formula; space group; system; experimental value; theory; remark; average volume per atom [Å³ per atom]
MnFeGe; Pmmn; at 6 GPa; -; MACE-MPA-0 (machine-learned potential); -; 12.8
Mg₂AlO₄; I4/mmm; -; -; SevenNet-l3i5 (machine-learned potential); -; 10.3
C3H9ISn; P21/m; at 4.5 GPa; -; HSE06+D3(BJ); doubtful: the cell isn't fully relaxed; 10.0
MgTi₂C; R3̄m; -; -; SevenNet-0 (machine-learned potential); -; 15.5
CS₂; P4₂/mnm; -; -; r2SCAN+D3(BJ); -; 26.9
Ga₃AlBSb₅; R3m; -; -; PET-OMat-S (machine-learned potential); -; 27.7
Ni₂Ge; P6₃/mmc; +0.8% [112̄0] uniaxial strain; -; PET-OMAD-S (machine-learned potential); -; 11.4
CuAlSSe; I2₁2₁2₁; -; -; DFT-PBEsol; -; 19.7
Sr₃AlO₄F; I4/mcm; -; -; DFT-PBEsol; -; 14.0
Ruddlesden–Popper Sr₄Cr₃O₁₀; -; (001) in-plane biaxial strain of -1.6%; -; CHGNet 0.3.0 (machine-learned potential); not the ground state; 12.4
Ti₂SiSbTe₂; P4̄m2; -; -; DFT (LDA); -; 19.7
Mn₂AlB₂ MAB phase; -; (100) in-plane biaxial strain of -1.2%; unstrained Mn2AlB2 (Cmmm): volume = 9.35 Å³/atom (diffraction); optPBE-vdW; -; 8.9
InGaAl₃Sb₅; R3m; (0001) in-plane biaxial strain of -3%; -; DFT-PBEsol; -; 28.9
BaLuTe₂F; P4/mmm; -; -; DFT (r2SCAN); -; 30.7
AlB2-type CrB₂; P6/mmm; -; volume = 7.82 Å³/atom (diffraction); MACE-MPA-0 (machine-learned potential); -; 7.5
NbPtS₂Se₂; Pm; at p = 4 GPa; -; rev-vdW-DF2; -; 18.7
ZrTiFe₂Ir₂Ga₂; P4̄m2; ordered, space group P4̄m2, 67% unlike pairs; -; DFT-PBEsol; -; 13.8
Pd5Ag2As; I4/mmm; -1.5% biaxial strain in the (110) plane; -; DFT (r2SCAN); -; 15.6
CsK2Cu3C6; C2/m; -; -; hybrid DFT (HSE06); -; 25.3
KGdO₂; R3̄m; -; -; MACE-MPA-0 (machine-learned potential); -; 17.0
In₆PAs₂Sb₃; Cm; -; -; DFT (r2SCAN); -; 31.3
SrTiH4; R-3m; -; -; PET-MAD-S 1.6 (machine-learned potential); -; 10.7
Co2TiSi2; I4/mmm; -; -; PET-OMat-S (machine-learned potential); -; 12.9
RuCo2Ni2Si10; R3m; -1.2% biaxial strain in the (0001) plane; -; DFT-PBEsol; -; 12.9
I-Cu₂WS₄; -; -; -; r2SCAN+rVV10; -; 21.0
ordered Si₀.₂Ge₀.₈; R3̄m; at p = 4.5 GPa; -; hybrid DFT (HSE06); -; 21.1
Ba2PbS3; P-3m1; -; -; SevenNet-0 (machine-learned potential); -; 31.3
Ti₂NbCo₄Ge₄; Immm; (010) in-plane biaxial strain of +1.5%; -; DFT-PBEsol; -; 13.6
HfGeO₄; Cmmm; (100) in-plane biaxial strain of -2.4%; unstrained HfGeO4 (I41/a): volume = 10.34 Å³/atom (diffraction); MACE-MPA-0 (machine-learned potential); -; 10.8
MgCdZn₂O₄; I4̄m2; -; -; DFT (r2SCAN); -; 10.7
TiO₂(B); -; -; TiO2 (P42/mnm): volume = 10.41 Å³/atom (diffraction); GFN1-xTB (tight binding); -; 10.6
Ni3AuSn2Sb; Cm; +1% biaxial strain in the (001) plane; -; DFT-PBEsol; -; 17.2